AlGa₃NAs₃ in Amm2 | GGA-PBEsol (remark: without LO-TO splitting) | ω_max(Γ) 478 1/cm
ZnRh₂Mo in Pmmm | r2SCAN-L | E_f -0.24 eV atom⁻¹
PtRu in P4/mmm | HSEsol | volume per atom 13.8 A^3/atom
Ti₂CO in P4/mmm | r2SCAN+SOC | density of states within about 0.2 eV of the Fermi energy 0.439 states/eV per atom
Si (silicon) in C2/m, uniaxial strain ∥ [100]: -1% | SCC-DFTB (tight binding) | energy relative to the unstrained structure 0.879 meV atom⁻¹ | σ (uniaxial, tension positive) -1.324 GPa
SnSr₂Te₃ in Immm | HSEsol | calculated energy gap 1.52 eV
PbNi₂O₄ in Fd3̄m | r²SCAN | density of states within about 0.4 eV of the Fermi energy 0.238 states/eV per atom | spin polarization around the Fermi energy 62.10 % | maximum atom-resolved spin moment 1.635 Bohr magnetons
ReTiSi in P6̄2m | BEEF-vdW | volume per atom 14.4 A^3/atom
Ni₃Ta in Pm3̄n | MS1 | volume per atom 12.1 A^3/atom [measured: Ni3Ta (Pmmn): volume 12.34 Å³/atom (diffraction)]
TiLa₂CaO₆ in R3 | MACE-MPA-0+D3(BJ) (machine-learned potential) | E_f -3.52 eV atom⁻¹
WSc₆O₁₂ in R3̄ | r²SCAN | static dielectric constant 30.0
ordered Sn₀.₈₇₅Ge₀.₁₂₅ in Cm | vdW-DF-cx | calculated energy gap 0.00 eV
ScBaSe₂ in R3̄m | LDA | volume per atom 25.0 A^3/atom
Au₂MgSiSe₄ in Pmn2₁ | HSE | volume per atom 26.0 A^3/atom
TeO2 in Pmc21 | HSE06+D3(BJ) | volume per atom 15.0 A^3/atom [measured: TeO2 (P41212): volume 14.66 Å³/atom (diffraction)]
ThNBr (thorium nitride bromide) in P4/nmm, (001) biaxial strain, ε = -0.5% | HSE (remark: doubtful: it relaxed to a cell whose proportions differ from the given one's by over 8%) | volume per atom 24.2 A^3/atom
RbScTe2 in R-3m | r²SCAN | volume per atom 34.4 A^3/atom
Ir2RhPt in Pmm2 | LDA | density of states within about 0.2 eV of the Fermi energy 1.085 states/eV per atom | avg. Fermi velocity v_F 4.389 10⁵ m/s
ordered BaHf₀.₅Zr₀.₅O₃ in Fm3̄m, (001) biaxial strain, ε = -3% | MACE-MPA-0+D3(BJ) (machine-learned potential) | lowest zone-center optical phonon frequency (negative if imaginary) -117.9 1/cm
AlRuY₂ in P4/mmm | MACE-MPA-0 (machine-learned potential) | lowest zone-center optical phonon frequency (negative if imaginary) 97.74 1/cm
CuCaC₂ in Amm2 | HSE | lowest zone-center optical phonon frequency (negative if imaginary) 185.0 1/cm
ordered Mo₀.₅W₀.₅N in P6̄m2 | HSE | density of states within about 0.2 eV of the Fermi energy 0.552 states/eV per atom | avg. Fermi velocity v_F 5.038 10⁵ m/s
Sn₃GeSi₂ in Imm2 | r2SCAN+rVV10 | density of states within about 0.2 eV of the Fermi energy 0.026 states/eV per atom
Nb4S5Se3 in P3m1 | GFN1-xTB (tight binding) | lowest zone-center optical phonon frequency (negative if imaginary) -40.41 1/cm
NbHf₃C₄ in Cmmm | r²SCAN | E_f -1.05 eV atom⁻¹
PdZnSrGe₂ in I4̄m2 | GGA-PBEsol | density of states within about 0.2 eV of the Fermi energy 0.334 states/eV per atom | Voigt–Reuss–Hill shear modulus 36.93 GPa | Young's modulus (Voigt–Reuss–Hill average) 95.96 GPa | elastic constant C11 139.0 GPa | elastic constant C12 31.48 GPa | elastic constant C13 60.91 GPa
Zn₂BeSe₃ in P3m1 | PBEsol on HSE06 bands + SOC | mean mobility of electrons over crystal directions at 300 K 683.7 cm²/(V s) | 300 K electron mobility parallel to the basal plane 673.2 cm²/(V s) | c-axis electron mobility at 300 K 704.7 cm²/(V s) | Tr(μ_h)/3 at T = 300 K 108.5 cm²/(V s) | hole drift mobility μ_p (⊥ c, T = 300 K) 138.9 cm²/(V s) | out-of-plane (c-axis) hole mobility at 300 K 47.86 cm²/(V s)
TiSiC2 in P-4m2, +2% uniaxial strain along [001], other dimensions held | GGA-PBEsol | energy relative to the unstrained structure 4.261 meV atom⁻¹ | σ (uniaxial, tension positive) 6.095 GPa
Ni3Cu in P4/mmm | MS2 | density of states within about 0.2 eV of the Fermi energy 0.843 states/eV per atom | avg. Fermi velocity v_F 3.409 10⁵ m/s | spin polarization around the Fermi energy -61.57 % | maximum atom-resolved spin moment 0.767 Bohr magnetons
ordered Mg₀.₅Zn₀.₅S₀.₅Se₀.₅ in Pmm2, at a pressure of 2 GPa | DD-r2SCANH | calculated E_g^dir 3.894 eV
PtNi₃Ti in Cm | r2SCAN+rVV10 | E_f -0.41 eV atom⁻¹
V₂ScYO₈ in I4̄ | GGA-PBEsol | Voigt–Reuss–Hill shear modulus 55.39 GPa | Young's modulus (Voigt–Reuss–Hill average) 149.1 GPa | ω_max(Γ) of the simulation cell 823.7 1/cm | formation energy referenced to the I41/a phases of ScVO₄ and YVO₄ 11.07 meV atom⁻¹ | ν (Hill average) 0.346 | speed of sound (longitudinal, polycrystalline) 7.162 km s⁻¹